DFT results

Q: What does a learned potential, on a structure that the potential relaxed and DFT didn't give for TbFe2Al2B (space group P4/mmm)?
A: The volume of the MLFF-optimized structure without DFT optimization is 14.15 Å^3/atom, the energy of formation ΔE_f from a machine-learned interatomic potential at the geometry optimized with that potential rather than DFT is -0.388 eV/atom and the ΔE_MLIP vs. competing phases (MLIP-relaxed, not DFT-relaxed) is 27 meV atom⁻¹.

Experimentally, CuNbO3 (C2/m) has a volume of 13.54 Å³/atom (diffraction).
Q: What does a learned potential, on a structure that the potential relaxed and DFT didn't give for CuNbO3 (space group R3c)?
A: The volume of the MLFF-optimized structure without DFT optimization is 11.02 Å^3/atom, the energy of formation ΔE_f from a machine-learned interatomic potential at the geometry optimized with that potential rather than DFT is -2.114 eV/atom and the ΔE_MLIP vs. competing phases (MLIP-relaxed, not DFT-relaxed) is 56 meV atom⁻¹.